DFT results

DFT (PBEsol) gives an atomically thin sheet of InCl a calculated smallest direct gap of 2.722 eV. DFT (PBE) gives α-KHF2 a calculated smallest direct gap of 6.950 eV. mBJ gives ZrS2 (P4_2/nmc) a calculated smallest direct gap of 1.458 eV. r²SCAN0 predicts that Li2TaNbO6 (Amm2) has a calculated smallest direct gap of 6.109 eV. GW (G0W0 from PBEsol) gives SiGe (C2/c) (at 2 GPa) a calculated smallest direct gap of 1.077 eV. GW (G0W0 from LDA) predicts that B1 KI has a calculated smallest direct gap of 5.988 eV. In experiments on KI (Fm-3m), the band gap is 6.0 eV (rocksalt). DFT-LDA gives SnZnSeTe (R3m) a calculated smallest direct gap of 0.713 eV. HSE06@PBE gives InGa3O6 (Cm) (+1.5% biaxial strain in the (001) plane) a calculated smallest direct gap of 3.071 eV. Experimentally, In0.5Ga1.5O3 (alloy, monoclinic beta-Ga2O3 type (dominant), C2/m) has a band gap of 4.55 eV (film). DFT (PBEsol) predicts that orthorhombic-I HfO2 ((001)-plane biaxial strain: +0.8%) has a calculated smallest direct gap of 3.920 eV. In the lab, unstrained HfO2 (phase not stated) shows a smallest direct gap of 5.9 eV. PBE+SOC gives zinc-blende BP (F-43m) a calculated smallest direct gap of 3.362 eV. Measurements on BP (F-43m) find a smallest direct gap of 4.25 eV (film, photo- and electroreflectance). HSEsol gives CdZnO2 (P3m1) a calculated smallest direct gap of 1.365 eV. DFT (PBE) gives In2AlP3 (I-4m2) a calculated smallest direct gap of 1.150 eV. HSE06@PBE gives GaInO3 (R-3) a calculated smallest direct gap of 3.535 eV. Experimentally, GaInO3 (β-Ga2O3 type, C2/m) has a band gap of 3.3 eV (approximate). r²SCANh predicts that SrPbTi2O6 (I4mm) has a calculated smallest direct gap of 3.327 eV. DFT (PBE) gives InBP2 (R3m) (+1.2% biaxial strain in the (0001) plane) (remark: doubtful: the gap is so narrow that the bands may be crossed or inverted) a calculated smallest direct gap of 0.132 eV. DFT (PBEsol) predicts that YGaAlN3 (I4mm) has a calculated smallest direct gap of 0.769 eV. B3LYP predicts that zinc-blende ZnTe has a calculated smallest direct gap of 2.223 eV. In experiments on it, the band gap is 2.25 eV (sphalerite, at Γ). DFT (PBEsol) predicts that B1 AlN (+2% strain applied along the [111] axis) has a calculated smallest direct gap of 5.173 eV. When AlN (F-43m) is measured, the smallest direct gap is 5.93 eV (film, spectroscopic ellipsometry). mBJ predicts that Bi2MgSnO6 (P4/mmm) has a calculated smallest direct gap of 2.086 eV. DFT-LDA gives LiF (Pm-3m) a calculated smallest direct gap of 8.845 eV. As measured, LiF (NaCl structure, Fm-3m) has a band gap of 13.6 eV. r²SCAN+rVV10 predicts that Ge2SbAsSe5 (P3m1) has a calculated smallest direct gap of 0.287 eV. GW (G0W0 from PBE) gives InGaAl2N4 (P3m1) a calculated smallest direct gap of 2.155 eV. DFT-LDA gives 3R-CuInO2 ((0001)-plane biaxial strain: +2.25%) a calculated smallest direct gap of 0.468 eV. PBE+D3(BJ) gives W3MoS8 (P-6m2) a calculated smallest direct gap of 1.497 eV. In experiments on Mo0.25W0.75S2 (alloy, P63/mmc), the optical gap is 1.9 eV (1 layer, reflectance contrast at room temperature).